Crystal  Symmetry  Case  measured  Method  Calculated band gap [eV]
BaSbO2Cl (100)  #63  11.6 Å thick film  -  HSE06  2.83
TiAu2Al (110)  #225  6.8 Å thick film  -  HSE06  0.00
Pd3AuBi6Sb2 (0001)  #148  4.0 Å thick film  -  r²SCAN  0.00
Ba2Ir2SO3  Pm  -  -  HSE06  0.00
Cd5S3SeTe  Imm2  (100) surface, 8.5 Å film  -  PBEsol  1.06
Nb3V2W3  #65  -  -  PBEsol  0.00
Nb4V2C3 (10-10)  #157  13.7 Å thick film  -  HSE06  0.00
Ti2NbZn  #139  -  -  TM  0.00
SrZnSi  #187  -  -  optPBE-vdW  0.00
Ru4CuAl5 (101)  #83  11.0 Å thick film  -  HSE06  0.00
Zr2Ru3NiSiGe2  #6  -  -  PBEsol  0.00
magnesium peroxide (MgO2)  #205  (110) surface, 6.8 Å thick film  MgO2 (Pa-3): optical gap = 4.41 eV (nanostructure, UV-Vis absorption)  r²SCAN  3.10
Sn2PtS6  R-3  -  -  sX-LDA  1.96
FeCoPt4Ni2 (100)  #139  7.6 Å thick film  -  HSE06  0.00
ordered W0.75Mo0.25  #129  -  -  HSE06  0.00
Cu6BiSbSe8  #38  -  -  optB88-vdW  0.00
U2Ni2In  #127  -  -  HSE06  0.00
Au4Si  -  (110) slab, approximately 8 Å thick, with Cd on the outermost Au sites  -  PBEsol  0.00
CaYPd4Al2  #187  -  -  HSE12s  0.00
In4SnTe5 (100)  #139  6.6 Å thick film  -  HSE06  0.00
Ni2InBi3  P42/mcm  -  -  HSE06  0.00
Mg4ZnNi3O8  #187  -  -  HSE06  2.78
BaMgAg  Pnma  (001) surface, 13.5 Å film  -  HSE06  0.00
indium(III) sulfide (In2S3)  #70  -  In2S3 (I41/amd): band gap = 2.12 eV (powder, optical characterisation)  HSE06  1.93
AlSiP3 (001)  #62  6.1 Å thick film  -  HSE03  1.68
Fe5Sn  #164  -  -  PBEsol  0.00
NbSn2S6  #12  two-dimensional (2D) nanosheet, layer count 2  -  SOGGA  0.00
Hg4STe3  Cm  -  -  PBEsol  0.00
BiSb2GaTe6  Cm  sheet, 3 layers  -  BEEF-vdW  0.43
Nb4Ru4CN3  #107  -  -  r2SCAN+SOC  0.00
Ni3Cu  C2/m  (010) surface, 6.2 Å film  -  HISS  0.00
Y5RhAu4  P4/mmm  (110) surface, 9.9 Å film  -  HISS  0.00